Q: What does r2SCAN give for SrGe₃ (space group I4/mmm)?
A: The a-axis length is 7.714 angstrom and the c is 12.18 angstrom.
In experiments on SrGe3 (I4/mmm), a = 7.787, c = 12.062 Å (293 K, synchrotron powder XRD).

Q: What does r2SCAN give for the point defect Na_W in WAlO₄ (space group Cmmm) (1 in 4)?
A: The a-axis length is 6.355 angstrom, the lattice parameter b is 6.559 angstrom, the c is 2.950 angstrom, the mean dopant-site bond length (CN = 6) is 2.158 angstrom and the relative change in volume per atom is 3.122 %.

Q: What does r2SCAN give for Ti₄W (space group P2₁/m)?
A: The a-axis length is 5.212 angstrom, the lattice parameter b is 4.603 angstrom, the c is 7.148 angstrom, the density ρ is 7.411 g/cm^3, the ⟨d_NN⟩ is 2.625 angstrom and the conventional unit-cell parameter β is 101.3 °.

Task: estimate the HSE06 result for Mg₃Zn₃S₄Se₂ (space group Cm).
Answer: a-axis length 14.72 angstrom, lattice parameter b 3.988 angstrom and c 9.480 angstrom